First-principles data

Experimentally, GaSe (P63/mmc) has a volume of 24.24 Å³/atom (diffraction). Within PET-OMAD-S (machine-learned potential), GaSe (I4/mcm) is found to have an average volume per atom of 22.3 Å3/atom.